[optB86b-vdW] smithsonite (ZnCO3): isotropic shear modulus = 54.6 GPa, isotropic Young's modulus = 143 GPa, isotropic Poisson's ratio = 0.313, elastic constant C11 = 252 GPa, elastic constant C12 = 112 GPa, elastic constant C13 = 78.7 GPa
[PBEsol] CsSbSe2 [P21/c]: lattice constant a = 7.579 Å, lattice constant b = 10.077 Å, lattice constant c = 7.428 Å, cell angle β = 102.35 degrees
[AM05] orthorhombic PdSe2: volume = 23 Å³/atom [lab value: volume = 21.20 Å³/atom (diffraction)]
[LDA] PbAlO(BO3) [Pnma]: lattice constant a = 6.804 Å, lattice constant b = 5.693 Å, lattice constant c = 8.025 Å [lab value: a = 6.921, b = 5.713, c = 8.021 Å (diffraction, on the paper's own axes)]
[PBEsol] cubic TaN: formation energy = -1.0 eV/atom [lab value: TaN (phase not stated): formation enthalpy = -58.2 kcal/mol (298 K)]
[r²SCAN0] Ba3Cr2O8 [R-3m]: theoretical least direct gap = 3.31 eV
[r²SCAN+rVV10] fcc Au: bulk modulus = 168 GPa [lab value: bulk modulus = 166 GPa (approximate)]
[HSE06] NiTa2O6 [P42/mnm]: theoretical band gap = 4.5 eV
[HSE06+D3] Tb3Fe5O12 [Ia-3d] (remark: 4f levels left out): theoretical band gap = 3.1 eV
[HSEsol] tetragonal Ag2KSbS4 [I-42m]: lattice constant a = 6.744 Å, lattice constant c = 8.723 Å [lab value: a = 6.886, c = 8.438 Å (diffraction)]
[vdW-DF-cx] monoclinic Ca4LaO10B3 [Cm]: elastic constant C33 = 154 GPa, elastic constant C44 = 29.5 GPa, elastic constant C66 = 45.2 GPa
[PBE+D3] HoFeO3 [Pnma]: formation energy = -2.5 eV/atom [lab value: formation enthalpy = -1389 kJ/mol (compiled experimental thermochemistry)]
[PBE] Magnéli phase Ti4O7: lattice constant a = 5.626 Å, lattice constant b = 6.948 Å, lattice constant c = 7.168 Å, cell angle α = 64.21 degrees, cell angle β = 71.06 degrees, cell angle γ = 75.06 degrees [lab value: a = 5.593 Å (X-ray diffraction, on the paper's own axes)]
[revPBE] farringtonite Mg3(PO4)2 [P21/c]: formation energy = -2.5 eV/atom [lab value: formation enthalpy = -3780 kJ/mol, or -3.014 eV/atom (powder, 298 K, tabulated thermochemical value)]
[revPBE] monoclinic LiH3Se2O6 [Pc] (remark: it relaxed far from the starting structure): volume = 19 Å³/atom [lab value: volume = 10.82 Å³/atom (diffraction)]
[vdW-DF2] full-Heusler GaTiCo2: magnetic moment = 0.3 μB/atom [lab value: saturation moment per atom = 0.188 μB (at 4.2 or 5 K)]
[vdW-DF3-opt2] α-AgGaO2 [R-3m]: bulk modulus = 148 GPa [lab value: bulk modulus = 172 GPa (delafossite, powder, high-pressure X-ray diffraction)]
[an optimally tuned hybrid with spin-orbit coupling] cubic Bi12GeO20 [I23], r²SCAN-relaxed geometry: theoretical band gap = 3.5 eV [lab value: band gap = 3.25 eV (photoconductivity)]
[r²SCAN] ferroelectric Sn2P2S6: formation energy = -0.4 eV/atom
[rev-vdW-DF2] monoclinic Hg3Tl2Te4 [C2/c]: volume = 33 Å³/atom [lab value: volume = 31.42 Å³/atom (293 K, diffraction)]
[rVV10] GdPt [Pnma]: formation energy = -1.3 eV/atom [lab value: formation enthalpy = -218.6 kJ/mol, or -1.133 eV/atom (powder, direct synthesis calorimetry)]
[HSE06] Ba4Ga4SnSe12 [P-421c], on the r2SCAN+rVV10 structure: theoretical band gap = 2.4 eV [lab value: band gap = 2.16 eV (tetragonal)]
[HSE06+D3] rock salt LaS [Fm-3m]: isotropic shear modulus = 45.0 GPa, isotropic Young's modulus = 117 GPa, isotropic Poisson's ratio = 0.299, elastic constant C11 = 244 GPa, elastic constant C12 = 23.6 GPa, elastic constant C13 = 23.6 GPa
[LDA] wolframite-type MoMnO4 [P2/c] (remark: in its own antiferromagnetic order): magnetic moment = 0.0 μB/atom
[BEEF-vdW] pyrochlore Ti2Yb2O7: volume = 12 Å³/atom [lab value: volume = 11.48 Å³/atom (293 K, diffraction)]
[B3LYP] rock salt AgCl [Fm-3m] (remark: of the electrons alone, at long wavelengths): refractive index = 2.00, birefringence = 0.000 [lab value: refractive index = 2.0105 (at 1500 nm, 297.05 K)]
[r²SCAN0] half-Heusler CoTiSb: lattice constant a = 5.943 Å [lab value: a = 5.882 Å (half-Heusler, MgAgAs type, ceramic, 300 K, X-ray powder diffraction with Ge standard)]
[optB86b-vdW] karrooite (Ti2MgO5) [Cmcm]: volume = 11 Å³/atom [lab value: volume = 11.37 Å³/atom (diffraction)]
[LC-ωPBE] orthorhombic Er2Ba3P4S16 [Pbcn], r²SCAN-relaxed geometry (remark: 4f levels left out): theoretical band gap = 8.5 eV
[DD-RSH-CAM with spin-orbit coupling] cubic perovskite PbCsCl3, after r2SCAN+rVV10 structural relaxation: theoretical band gap = 2.3 eV
[PBE] orthorhombic AgVO8I2 [Pccn]: formation energy = -0.8 eV/atom
[r²SCAN+D4] 2H-MoSe2 [P63/mmc]: formation energy = -0.8 eV/atom [lab value: formation enthalpy = -234.4 kJ/mol, or -0.8098 eV/atom (298 K, fluorine combustion calorimetry)]